DFT results

B32 NaTl was studied in r2SCAN, where its DOS near E$_{F}$ (about ±0.2 eV) equals 0.322 states/eV per atom and its Fermi-surface average of v$_{F}$ equals 6.796 10⁵ m/s.
Within PET-OMat-S (machine-learned potential), Ru [Im-3m] (remark: doubtful: the cell is unstable against strain in DFT) is found to have an elastic modulus C$_{11}$ of -25.22 GPa, an elastic modulus C$_{12}$ of 363.0 GPa and an elastic modulus C$_{44}$ of 141.2 GPa.
WMoS$_{2}$Te$_{2}$ [P$\bar{6}$m2, no. 187] was studied in PBE+D3(BJ), where its cell parameter a equals 3.308 Å, its lattice constant c equals 12.99 Å, its mass per unit volume equals 8.084 g cm⁻³, its ⟨d$_{NN}$⟩ equals 2.567 Å, its smallest first-neighbour distance of tellurium equals 2.690 Å and its maximum first-shell bond length around tellurium equals 2.690 Å.
Within rVV10, GeSb$_{2}$Se$_{4}$ [R3m, no. 160] is found to have an elastic modulus C$_{44}$ of 25.55 GPa and a VRH Poisson's ratio of 0.256.
Within PBE, TaIrO4 [Cmmm] is found to have a volume of 12 Å3/atom.
delafossite-type NdCuO$_{2}$ was studied in PBE, where its largest atomic spin magnetic moment equals 2.844 μ_B.
InAl$_{4}$GaN$_{6}$ [P3m1, no. 156] ((10$\bar{1}$0) in-plane biaxial strain of +3%) was studied in HSE06@PBE, where its calculated minimum direct band gap equals 2.267 eV.
Within PBE+U, Rb$_{4}$MnFe$_{3}$F$_{12}$ [Cmmm, no. 65] is found to have a cell parameter a of 8.600 Å, a unit-cell edge length b of 16.76 Å and a lattice constant c of 4.302 Å.
Ta$_{2}$TiVO$_{8}$ [Imm2, no. 44] was studied in PBE, where its E$_{f}$ equals -2.8 eV/atom.
Ba$_{3}$SrTa$_{2}$O$_{9}$ [P$\bar{3}$m1, no. 164] ((0001) in-plane biaxial strain of -1.5%) was studied in HSE06@PBE, where its calculated bandgap equals 5.2 eV.
BeCd2ZnSe4 [Pm] was studied in PBE0@PBE, where its calculated bandgap equals 2.5 eV.
ZrO$_{2}$ [Pca2$_{1}$, no. 29] ((001) in-plane biaxial strain of -1%) was studied in PBEsol, where its volume equals 11 Å3/atom. Experiment gives unstrained ZrO2 (Pca21) a volume of 11.28 Å³/atom (diffraction).
Within PBE+U, TlVO3 [Pbcm] is found to have a total magnetic moment per atom of 0.0 Bohr magnetons per atom.
Within r2SCAN, a sheet of VSnSe4 (+1% uniaxial strain in its plane, at right angles to a shortest lattice vector) is found to have a DOS near E$_{F}$ (about ±0.2 eV) of 0.356 states/eV per atom.
Within PBE, wurtzite AlN [P63mc] (+2.4% biaxial strain in the (0001) plane) is found to have a calculated minimum direct band gap of 3.696 eV. When unstrained AlN (P63mc) is measured, the band gap is 6.02 eV (298 K, direct).
MnInGaO$_{4}$ [R3m, no. 160] was studied in r2SCAN (remark: not the ground state), where its DOS near E$_{F}$ (about ±0.2 eV) equals 0.062 states/eV per atom, its spin polarization P close to the Fermi level equals 75.33 % and its largest atomic spin magnetic moment equals 4.008 μ_B.
Within r2SCAN, bcc Fe is found to have a DOS near E$_{F}$ (about ±0.2 eV) of 0.737 states/eV per atom, a Fermi-surface average of v$_{F}$ of 4.500 10⁵ m/s, a spin polarization P close to the Fermi level of -66.69 %, a VRH shear modulus G of 69.35 GPa, a VRH Young's modulus of 184.6 GPa and an elastic modulus C$_{11}$ of 232.3 GPa. Experiment gives it a shear modulus of 81.2 GPa (polycrystal, 10 MHz pulse-echo), a Young's modulus of 197 GPa (298 K) and a C11 of 237 GPa (α, bcc, single crystal, 298 K).
Ta$_{3}$Al$_{2}$C$_{3}$Si$_{2}$ [R3m, no. 160] was studied in PBE, where its DOS near E$_{F}$ (about ±0.2 eV) equals 0.229 states/eV per atom.
Hf$_{2}$VNb$_{3}$N$_{6}$ [P3m1, no. 156] was studied in SCAN (remark: doubtful: it includes the strain energy of another functional's geometry), where its E$_{f}$ equals -1.4 eV/atom.
Within AM05, Ni$_{2}$InSb [P2$_{1}$, no. 4] (remark: doubtful: it includes the strain energy of another functional's geometry) is found to have an E$_{f}$ of 0.0 eV/atom.
TaNbV2O8 [P-1] (spins alternating (001) planes) was studied in PBE, where its DOS near E$_{F}$ (about ±0.4 eV) equals 0.499 states/eV per atom, its largest atomic spin magnetic moment equals 1.582 μ_B and its relative energy vs. FM start equals 122.1 meV per V atom.
Within MACE-MPA-0 (machine-learned potential), Ge$_{2}$ZrTiO$_{6}$ [P4mm, no. 99] is found to have a softest optical mode frequency at q = 0 (negative if unstable) of -173.5 1/cm.
TiSi$_{3}$O$_{8}$ [C2, no. 5] (constrained to the GeSi$_{3}$O$_{8}$ lattice) was studied in PBEsol (remark: doubtful), where its average nearest-neighbor distance at the 4-coordinate Ti site equals 1.803 Å.
Within HSE03, In$_{2}$AlP$_{3}$ [P3m1, no. 156] is found to have a calculated minimum direct band gap of 1.909 eV.